First-principles data

Pb3Ga5 in C222 by DFT (r2SCAN) -> ΔH_f 0.13 eV/atom
MgLaYO4 in I4mm by DFT (r2SCAN) -> calculated lowest direct band-gap energy E_dir 3.326 eV
Al3PAs2 in Imm2 by DFT (r2SCAN) -> calculated lowest direct band-gap energy E_dir 1.938 eV
CsCl-type LaHg in Pm-3m by revPBE -> density of states within about 0.2 eV of the Fermi energy 1.453 states/eV per atom, average electron speed at the Fermi level 3.219 10⁵ m/s
ZrSiCSn in Pmm2 by DFT (r2SCAN) -> mean atomic volume 18.6 A^3/atom
Ca3AsSb in Pm-3m, -2.4% uniaxial strain along [110] by PET-OMat-S (machine-learned potential) -> strain energy 2.634 meV per atom, uniaxial stress (+ tensile, − compressive) -1.085 GPa
In2Ga2AsBi3 in R3m by PBE+D3(BJ) -> second-order elastic constant C44 17.58 GPa, ν_VRH 0.333, aggregate compressional wave velocity V_P 3.037 km/s, speed of sound (shear waves, polycrystal) 1.519 km/s, Debye temperature from elastic constants 158.0 K
VHfO4 in Cmmm, uniaxial strain ε = -1.5% along [001] by DFT (PBE) -> unit-cell edge length a 6.622 Å, lattice parameter b 6.686 Å, c 3.074 Å, ρ_calc 7.161 g/cm³, avg. NN distance r_NN 1.970 Å, shortest Hf nearest-neighbour distance 2.061 Å
AlLaO3 in I4/mcm, (001) biaxial strain, ε_∥ = +3%, ε_⊥ = 0 by DFT (PBE) -> low-frequency dielectric constant 44.4 [experimental value: unstrained AlLaO3 (phase not stated): static permittivity = 25]
HfTi2CrN4 in Pmmm, -1% biaxial strain parallel to (001) by DFT (PBEsol) -> density of states within about 0.2 eV of the Fermi energy 0.377 states/eV per atom, degree of spin polarisation around E_F -4.70 %, max. atomic spin moment m_s 1.744 μB, strain energy 3.748 meV per atom, mean in-plane normal stress in the tension-positive convention -6.059 GPa
epsilon-ZrH2 in I4/mmm by MACE-MPA-0 (machine-learned potential) (remark: doubtful: it relaxed to a cell whose proportions differ from the given one's by over 8%) -> lowest optical phonon frequency at Γ (imaginary shown as negative) 962.0 cm^-1
titanite (TiCaSiO5) in C2/c, +1.5% biaxial strain parallel to (100) by SevenNet-0 (machine-learned potential) -> strain energy 4.844 meV per atom, mean in-plane normal stress in the tension-positive convention 4.259 GPa
rhombohedral NbKO3 by GW (G0W0@PBE) -> calculated band-gap energy 3.68 eV
BaCaZr2O6 in Cmmm by DFT (PBE) -> mean atomic volume 14.6 A^3/atom
hcp Sn in P63/mmc, at 4.5 GPa by SevenNet-0 (machine-learned potential) (remark: without LO-TO splitting) -> highest phonon wavenumber at q = 0 (without LO–TO splitting) 88 cm^-1 [experimental value: Sn (β-Sn, I41/amd) at ambient pressure: highest zone-centre phonon = 132.5 cm⁻¹ (Γ5 mode, neutron scattering)]
HgFe2F6 in P42/mnm by PBE+U -> unit-cell edge length a 4.972 Å, c 10.38 Å
AlWNb in Imm2, at 16 GPa by DFT (PBE) -> density of states within about 0.2 eV of the Fermi energy 0.390 states/eV per atom, average electron speed at the Fermi level 4.934 10⁵ m/s
SnGaIn10 in C2 by PET-OMAD-S (machine-learned potential) -> ΔH_f 0.03 eV/atom
NbO2 in C2/m by LAK -> calculated band-gap energy 0.00 eV [experimental value: NbO2 (I41/a): band gap = 0.88 eV]
CdIn2GeO6 in P-6m2, at 16 GPa by SCAN -> calculated band-gap energy 0.00 eV
SnHfSr2O6 in P4/mmm by DFT (PBE) -> calculated band-gap energy 2.83 eV
MgSiN2 in P3m1, +1% biaxial strain parallel to (0001) by SevenNet-l3i5 (machine-learned potential) -> strain energy 2.702 meV per atom, mean in-plane normal stress in the tension-positive convention 3.793 GPa
Pb2HfSnO6 in P4/mmm by DFT (PBEsol) -> mean atomic volume 13.7 A^3/atom
C15b Ni5Zr, -2.4% biaxial strain parallel to (111) by PET-OMat-S (machine-learned potential) -> mean atomic volume 12.1 A^3/atom
Ni3HgIn in P63/mmc by DFT (PBE) -> unit-cell edge length a 5.285 Å, c 12.76 Å
C, sheet, +2% uniaxial strain in its plane, at right angles to a shortest lattice vector by AM05 (remark: doubtful; without LO-TO splitting) -> highest phonon wavenumber at q = 0 (without LO–TO splitting) 1564 cm^-1
In2PAs in P-4m2, +1.6% biaxial strain parallel to (110) by PET-MAD-S 1.6+D3(BJ) (machine-learned potential) -> mean atomic volume 27.0 A^3/atom
WIn6O12 in R-3, +1.5% biaxial strain parallel to (0001) by PET-OMat-S+D3(BJ) (machine-learned potential) -> mean atomic volume 12.9 A^3/atom [experimental value: unstrained WIn6O12 (R-3): volume = 12.19 Å³/atom (diffraction)]
Ti2Si in R-3m by DFT (PBE) -> density of states within about 0.2 eV of the Fermi energy 0.535 states/eV per atom, average electron speed at the Fermi level 2.143 10⁵ m/s
TaRuBa2O6 in P4/mmm by DFT (PBEsol) -> magnetic moment per atom 0.11 μB/atom
Ge2BiSbTe5 in R3m by rev-vdW-DF2 -> mean atomic volume 31.3 A^3/atom
VSi2 in Fddd by PET-MAD-S 1.6 (machine-learned potential) (remark: without LO-TO splitting) -> highest phonon wavenumber at q = 0 (without LO–TO splitting) 491 cm^-1